{"formula": "Mn2CoIn", "sg": "F-43m", "xc": "MACE-MPA-0 (machine-learned potential)", "volume per atom [Å3/atom]": 14.2}
{"formula": "ordered Hg0.5Zn0.5S0.5Se0.5", "sg": "R3m", "xc": "PET-MAD-S 1.6 (machine-learned potential)", "volume per atom [Å3/atom]": 24.3}
{"formula": "ordered CsAl0.5Ga0.5C2O6", "sg": "P-1", "case": "-2% uniaxial strain parallel to [100]", "xc": "PET-OMat-S (machine-learned potential)", "volume per atom [Å3/atom]": 13.7}
{"formula": "Ru3CoNi4", "sg": "P4/mmm", "xc": "PET-OMat-S (machine-learned potential)", "volume per atom [Å3/atom]": 12.0}
{"formula": "CsIBr6", "sg": "P-1", "xc": "PBEsol", "volume per atom [Å3/atom]": 39.0}
{"formula": "hcp Hf", "sg": "P63/mmc", "xc": "SCAN", "volume per atom [Å3/atom]": 21.7, "expt.": "volume 22.35 Å³/atom (diffraction)"}
{"formula": "InGa2Al3As6", "sg": "P3m1", "case": "-1.6% uniaxial strain parallel to [11-20]", "xc": "MACE-MPA-0+D3(BJ) (machine-learned potential)", "volume per atom [Å3/atom]": 23.6}
{"formula": "CsNa2As", "sg": "R-3m", "xc": "MACE-MPA-0 (machine-learned potential)", "volume per atom [Å3/atom]": 35.5}